First-principles data

Task: estimate the PET-OMAD-S+D3(BJ) (machine-learned potential) result for InP₃O₉ (Cc) ((001) biaxial strain, ε = -1%).
Answer: volume 12.9 Å^3/atom
Experimentally, unstrained InP3O9 (Cc) has a volume of 13.12 Å³/atom (diffraction).

Q: What does GFN1-xTB (tight binding) give for a freestanding sheet of WSSe (ε_biax = -1% in plane)?
A: The theoretical lowest direct band-gap energy E_dir is 2.275 eV.

Q: What does DFT-LDA give for TiCrN₂ (P4/mmm)?
A: The D(E) averaged from about 0.4 eV below to about 0.4 eV above EF is 0.598 states/eV per atom, the spin polarization near EF is 25.86 % and the max. atomic spin moment ms is 2.100 Bohr magnetons.

Task: estimate the DFT (PBE) result for Co2Pd (P-3m1).
Answer: D(E) averaged from about 0.2 eV below to about 0.2 eV above EF 0.806 states/eV per atom, mean carrier speed at the Fermi energy 3.968 10⁵ m/s, spin polarization near EF -58.77 % and max. atomic spin moment ms 1.794 Bohr magnetons

Q: What does PET-OMat-S (machine-learned potential) give for TaNb₂P₃ (P2/m)?
A: The formation enthalpy is -0.55 eV per atom.

Q: What does MEAM (force field) give for MnFe₄ (I4/mmm) (remark: doubtful: it relaxed to a cell whose proportions differ from the given one's by over 8%)?
A: The G_VRH is 41.41 GPa, the polycrystalline Young's modulus (Hill) is 114.6 GPa, the C11 is 252.2 GPa, the C12 is 92.66 GPa, the C13 is 149.1 GPa and the C33 is 192.1 GPa.

Q: What does DFT (PBEsol) give for W₃Re (P2/m)?
A: The lowest ω_opt(Γ) (< 0 if imaginary) is 109.2 cm-1.

Task: estimate the PET-OMat-S (machine-learned potential) result for Hg₃BN₃ (P4/mmm).
Answer: C11 150.7 GPa, C12 71.10 GPa, C13 55.47 GPa, C33 134.7 GPa and C44 19.51 GPa